Calculations on Ba2IrO4 [P2/m] with SCAN+rVV10 yield a max. atomic spin moment ms of 0.573 μB. In experiments on Ba2IrO4 (I4/mmm), the ordered moment is 0.34 μB (for Ir, muon spin rotation).
Calculations on C1 Co1 Sc1 [P42/mmc] (magnetic moments reversed on every other (100) plane) with DFT-LDA (remark: doubtful) yield a max. atomic spin moment ms of 0.001 μB.
Calculations on RbFeGaF6 [P312] (+1.2% shear strain between [0001] and [1-100]) with PBE0 yield a max. atomic spin moment ms of 3.635 μB.
With PBEsol+SOC, we obtain for As2 Ce1 K3 S8 [P21/c] (in the unit cell of K3CeP2S8) a max. atomic spin moment ms of 0.744 μB and a maximum absolute site-resolved orbital moment m_orb of 0.701 μB.
With r2SCAN meta-GGA, we obtain for cubic nickelous oxide ((001) biaxial strain, ε = -0.8%) (remark: not the ground state) a max. atomic spin moment ms of 1.692 μB, a ΔE vs. the undeformed cell of 1.732 meV per atom and a direction-averaged in-plane stress σip (positive for tension) of -3.594 GPa. In experiments on unstrained NiO (Fm-3m), the ordered moment is 1.93 μB (for Ni).
Calculations on alpha-oxygen (O) (at 4.5 GPa) with DFT-LDA yield a max. atomic spin moment ms of 1.000 μB.
With PBEsol+U, we obtain for beta-diplutonium trioxide a max. atomic spin moment ms of 5.088 μB. As measured, it has an ordered moment of 0.85 μB (β, hexagonal La2O3 type, for Pu).
Calculations on MgCrF5 [C2/c] (spins 90° spiral) with WC yield a max. atomic spin moment ms of 2.316 μB and a ΔE relative to the FM-initialised state of 1.495 meV per Cr atom.